Computed values

According to GGA-PBE, ordered Hf0.5Zr0.5Mo2 (F-43m) has a density of states N(E) averaged over approximately E_F ± 0.4 eV of 0.617 states/eV per atom.
At the revPBE level, the neutral V_Ta defect in D022 TaAl3 (36-atom cell) shows a density of states N(E) averaged over approximately E_F ± 0.4 eV of 0.236 states/eV per atom.
At the GGA-PBEsol level, a neutral N vacancy (site 4 of 4) in Ti3Nb2CN4 (Cm) (30-atom cell) shows a density of states N(E) averaged over approximately E_F ± 0.4 eV of 0.402 states/eV per atom.
According to optB88-vdW, the neutral V_Hf defect in ordered Hf0.5Zr0.5SeTe (P2/m) (24-atom cell) has a density of states N(E) averaged over approximately E_F ± 0.4 eV of 0.319 states/eV per atom.
According to GGA-PBE, P substituting for Ge (site 2 of 3) in SnSi5C3Ge3 (Cm) (8.33% P) has a density of states N(E) averaged over approximately E_F ± 0.4 eV of 0.156 states/eV per atom.
According to WC, hexagonal Mn5Si3 (P6_3/mcm) has a density of states N(E) averaged over approximately E_F ± 0.4 eV of 1.003 states/eV per atom, a spin polarisation of the electronic states near the Fermi level of 2.35 % and a maximum local spin moment of 2.596 μB. In the lab, it shows an ordered moment of 2.3 μB (for Mn, the largest of the sites' moments).
At the GGA-PBEsol level, the Na_Hf defect (site 3 of 4) in Hf4ZrTi2IrSi8 (Pm) (25% Na) shows a density of states N(E) averaged over approximately E_F ± 0.4 eV of 0.392 states/eV per atom.
According to rev-vdW-DF2, Ti substituting for Nb in NbWSe3Te (P3m1) (1 in 4) (remark: doubtful: the average over energy may be far from the value at the Fermi level itself, and can even change the other way) has a density of states N(E) averaged over approximately E_F ± 0.4 eV of 0.465 states/eV per atom.
According to vdW-DF2, ordered Hf2.5Ti0.5CrN4 (I4/mmm) has a density of states N(E) averaged over approximately E_F ± 0.4 eV of 0.371 states/eV per atom, a spin polarisation of the electronic states near the Fermi level of 10.02 % and a maximum local spin moment of 2.766 μB.
At the r2SCAN meta-GGA level, hcp Al (P63/mmc) (remark: doubtful) shows a density of states N(E) averaged over approximately E_F ± 0.4 eV of 0.465 states/eV per atom.
According to rev-vdW-DF2, the neutral Cu_i defect in NbWSe2Te2 (P-6m2) (24-atom cell) (remark: doubtful) has a density of states N(E) averaged over approximately E_F ± 0.4 eV of 0.350 states/eV per atom.
According to rev-vdW-DF2, ZrPtSe3Te (P3m1) has a density of states N(E) averaged over approximately E_F ± 0.4 eV of 0.235 states/eV per atom.